Calculated properties

PBEsol gives Na₂BaS₂ (No. 139) a computed band-gap energy of 2.19 eV.

PBEsol gives In₂SbAs (No. 122) a volume per atom of 31.3 Å3/atom.

Experiment gives LiO (P63/mmc) a highest zone-centre phonon of 790 cm⁻¹ (powder, Raman). r2SCAN predicts that dilithium peroxide (No. 136) (remark: without LO-TO splitting) has a highest-frequency Γ mode without LO–TO splitting of 876 cm^-1.

HSE06 gives PtPd₂Al (No. 123) (with the lattice vectors of PtPd₂In) a lowest optical-branch frequency at the BZ center (negative for an imaginary mode) of 48.48 cm^-1.

DD-r2SCANH+SOC predicts that K₃Ag₃P₂ (No. 166) has a computed minimum direct band gap of 2.121 eV.

optPBE-vdW gives ZnY3N (Pmmm) (on the lattice of MgY3N) an average DOS within approximately ±0.2 eV of the Fermi level of 0.791 states/eV per atom.

HISS predicts that NaLiCl₂ (No. 38) has a computed band-gap energy of 7.10 eV.

HSE06 gives Y₃InO (No. 221) a ΔHf of -1.50 eV atom⁻¹.